{"formula": "AlCs₂Cl₅", "sg": "I4mm", "xc": "PET-OMAD-S (machine-learned potential)", "K_0 [GPa]": 11}
{"formula": "PbRhTa", "sg": "F4̄3m", "xc": "r²SCAN", "volume per atom [Å^3/atom]": 20}
{"formula": "In3B2P2As3", "sg": "R3m", "xc": "r²SCAN", "remark": "without LO-TO splitting", "highest optical phonon frequency at Γ [cm^-1]": 698}
{"formula": "Al₈PtPd₃", "sg": "Pm3̄m", "xc": "GGA-PBEsol", "volume per atom [Å^3/atom]": 17}
{"formula": "Cs2TlCl5", "sg": "I4mm", "xc": "r²SCAN", "electron effective mass m* [mₑ]": 0.70}
{"formula": "BeK₂Rb₂AsP", "sg": "R3m", "case": "-3% uniaxial strain along [11-20]", "xc": "r²SCAN", "low-frequency dielectric constant": 8}
{"formula": "Sr2CuZn", "sg": "R3m", "xc": "HSE", "formation energy from the elements [eV per atom]": -0.1}
{"formula": "strontium pyrophosphate", "sg": "C2/m", "case": "+2.25% shear strain between [001] and [010]", "xc": "GGA-PBEsol", "softest optical mode frequency at q = 0 (negative if unstable) [cm^-1]": 50.58, "average electronic part of the relative permittivity": 2.734, "direction-averaged n(0)": 1.654}
{"formula": "AuSeH", "sg": "P-1", "xc": "HISS", "calculated energy band gap [eV]": 0.5}
{"formula": "AlFeLa₂O₆", "sg": "I4/m", "case": "-1.5% biaxial strain in the (001) plane", "xc": "HSE", "remark": "not the ground state; without LO-TO splitting", "highest optical phonon frequency at Γ [cm^-1]": 769}
{"formula": "NiV₄", "sg": "Fmmm", "xc": "GGA-PBEsol", "volume per atom [Å^3/atom]": 12}
{"formula": "cubic perovskite CsHgF3", "sg": "Pm-3m", "case": "-2.4% biaxial strain in the (111) plane", "xc": "GGA-PBEsol", "volume per atom [Å^3/atom]": 19, "experiment": "unstrained CsHgF3 (Pm-3m): volume = 19.09 Å³/atom (diffraction)"}